Simulation summary

compound & symmetry & case & method & remark & result & measured \\
\hline
O4TaV & Cmmm, no. 65 & +1.6% isotropic strain within the (001) plane & PBE & - & density of states at the Fermi level 0.412 states/eV per atom; spin polarisation near the Fermi level 92.81 %; maximum atom-resolved spin moment 1.757 μ_B; mean in-plane stress σ_∥ (positive = tensile) 5.532 GPa & - \\
VZn3 & Pm-3m & - & PBE & - & bulk modulus B 124 GPa & - \\
Al2GaInSe6 & Cm, no. 8 & - & PBE & - & m_h* (harmonic average over directions) 0.743 m_0 & - \\
P2W & P6_3/mmc, no. 194 & - & r2SCAN & - & volume per atom 16.6 A^3/atom & P2W (Cmc21): volume = 14.64 Å³/atom (diffraction) \\
InGa2AlO6 & Cm & -1.6% biaxial strain in the (001) plane & PBE & - & m_e* 0.27 m_0 & - \\
Co2GeIn & Fm-3m, no. 225 & - & PBEsol & - & magnetic moment 0.32 Bohr magnetons per atom & - \\
SSe3W2 & Cm, no. 8 & -3% isotropic strain within the (100) plane & r2SCAN+rVV10 & - & m_h* (harmonic average over directions) 1.025 m_0; energy relative to the unstrained structure 30.58 meV/atom; mean in-plane stress σ_∥ (positive = tensile) -8.447 GPa & - \\
Cs2I6Pt & Fm-3m, no. 225 & - & PBE & - & m_e* 0.45 m_0 & - \\
Al2PAs & P-4m2 & - & PBEsol & - & bulk modulus B 79 GPa & - \\
Cr2F8InLi & I422, no. 97 & (001) in-plane biaxial strain of +2.4%, no out-of-plane cell relaxation & PBE & - & magnetic moment 0.67 Bohr magnetons per atom & - \\
AlCu2Ni & Fm-3m, no. 225 & - & optB88-vdW & - & density of states within about 0.2 eV of the Fermi energy 0.413 states/eV per atom; average Fermi velocity 7.992 10⁵ m/s & - \\
rutile O2Sn & - & -1.5% axial strain in the [001] direction & PBEsol & - & volume per atom 12.2 A^3/atom & unstrained O2Sn (P42/mnm): volume = 11.92 Å³/atom (diffraction) \\
Se2Zr & - & sheet, uniaxially strained in-plane by +6%, normal to a shortest lattice vector, remaining dimensions unchanged & PBEsol & without LO-TO splitting & maximum zone-center phonon frequency (no LO-TO splitting) 240 cm-1 & - \\
Al5As3P2 & R3m, no. 160 & - & GW (G₀W₀@PBE) & - & calculated band-gap energy 2.03 eV & - \\
Co4Ga6Ni2Y & Immm, no. 71 & - & PBE & - & E_form -0.38 eV/atom & - \\
CoFe & Cmmm, no. 65 & - & revPBE & doubtful: it includes the strain energy of another functional's geometry & relative total energy (Amm2 phase taken as zero) 0.56 meV/atom & - \\